crystal; symmetry; case; method; remark; volume per atom [Å³/atom]; experiment
LuYO3; P3m1; +0.5% uniaxial strain along [11-20]; DFT (PBEsol); -; 12.9; -
trigonal TaSi₅C₆; P3m1; -2.4% (112̄0) biaxial strain; DFT (PBEsol); -; 10.6; -
orthorhombic Al₂Mg₃Pd₃; Pmm2; -; PET-OMat-S (machine-learned potential); -; 16.5; -
rhombohedral GaIn₂ScO₆; R3; -; DFT-LDA; -; 11.4; -
cubic Co₇Ti₄Ge₆; Im3̄m; at a pressure of 4.5 GPa; PET-OMat-S (machine-learned potential); -; 12.9; -
tetragonal Ru₂CeSi₂; I4/mmm; -; DFT (PBEsol); -; 16.6; volume 17.15 Å³/atom (diffraction)
monoclinic Ag₃Ni₃Mo₂; Pm; -; DFT (PBE); -; 14.7; -
tetragonal Ru₂YP₂; I4/mmm; under uniaxial strain of +1% in the [001] direction; r2SCAN+SOC; -; 15.7; -
rhombohedral ordered InSe₀.₅S₀.₅; R3m; at a pressure of 6 GPa; DFT-LDA; -; 23.7; -
tetragonal Pd₂SrGe₂; I4/mmm; at a pressure of 8 GPa; DFT-LDA; -; 17.6; -
tetragonal Ge₂Si; I4̄m2; -1% (110) biaxial strain; GFN1-xTB (tight binding); -; 23.3; -
ZrBeSi; P63/mmc; +1.5% biaxial strain in the (10-10) plane; revTPSS; -; 14.7; -
rhombohedral WTiN₂; R3̄m; at a pressure of 1.5 GPa; DFT (PBEsol); -; 9.7; -
AgPb2; P6/mmm; -; DFT (PBEsol); -; 26.1; -
AlB2-type vanadium diboride; -; -; BLYP; -; 8.1; volume 7.82 Å³/atom (diffraction)
tetragonal niobium phosphide; I4₁md; -; DFT (PBE); -; 16.0; -
tetragonal InPS₄; I4̄; under uniaxial strain of +3% in the [001] direction; DFT (PBE); -; 26.1; unstrained InPS4 (I-4): volume 23.87 Å³/atom (diffraction)
monoclinic LiPSe₂; Cc; +1.6% (100) biaxial strain; PET-OMAD-S (machine-learned potential); -; 20.6; -
trigonal CuPt₂Co₅; P3m1; +0.5% (0001) biaxial strain; EAM (force field); -; 12.1; -
rhombohedral GaYO₃; R3̄c; -; DFT (PBE); -; 11.4; -
MoCo9; P-6m2; +1.6% biaxial strain in the (0001) plane; r2SCAN meta-GGA; -; 11.5; -
hcp nickel; -; -; DFT (PBE); -; 10.9; Ni (Fm-3m): volume 10.94 Å³/atom (293 K, diffraction)
Fe4HgPb; P-6m2; -; MACE-MPA-0 (machine-learned potential); -; 15.6; -
Mo2SSe3; P3m1; -; GFN1-xTB (tight binding); doubtful: it relaxed to a cell whose proportions differ from the given one's by over 8%; 19.6; -